According to DFT (r2SCAN), Pd₆BeZn₂Tl (space group P4/nmm, No. 129) has a volume of 14 Å³ per atom.

According to r²SCAN+rVV10, rock-salt AgBr (space group Fm-3m) has a volume of 24 Å³ per atom. Measurements on it find a volume of 24.04 Å³/atom (diffraction).

According to DFT (r2SCAN), YScSi₂ (space group Amm2, No. 38) has a volume of 20 Å³ per atom.

According to r²SCAN+rVV10, PaOF3 (space group Cm) has a volume of 13 Å³ per atom.

At the hybrid DFT (HSE06) level, BaSr₂CdSi₂O₈ (space group P-3, No. 147) shows a volume of 14 Å³ per atom.

At the DFT (r2SCAN) level, SrCuSb₂ (space group P4/nmm, No. 129) shows a volume of 26 Å³ per atom.

According to r²SCAN+U+rVV10, CoWI5 (space group C2/m) has a volume of 38 Å³ per atom.

According to DFT (r2SCAN), NiSn₃ (space group Cmce, No. 64) has a volume of 21 Å³ per atom.

At the r²SCAN+D4 level, germanium ditelluride (space group Pc, No. 7) shows a volume of 31 Å³ per atom.

According to DFT (r2SCAN), LiCuAl₂Se₄ (space group Pc, No. 7) has a volume of 22 Å³ per atom.

According to DFT (r2SCAN), K₂CaSiO₄ (space group I-4, No. 82) has a volume of 16 Å³ per atom.

At the DFT (r2SCAN) level, K₅Na₇O₆ (space group P1, No. 1) shows a volume of 18 Å³ per atom.

According to DFT (r2SCAN), LaCu₂BS₄ (space group I-42m, No. 121) has a volume of 17 Å³ per atom.

At the r²SCAN+rVV10 level, LuAuSe2 (space group R-3m) shows a volume of 28 Å³ per atom.

According to r²SCAN+rVV10, SiCCl₂F₆ (space group P-42m, No. 111) has a volume of 18 Å³ per atom.

According to DFT (r2SCAN), Na₁₄Mn₂O₉ (space group P-3, No. 147) has a volume of 14 Å³ per atom. In the lab, Na14Mn2O9 (P-3) shows a volume of 14.41 Å³/atom (diffraction).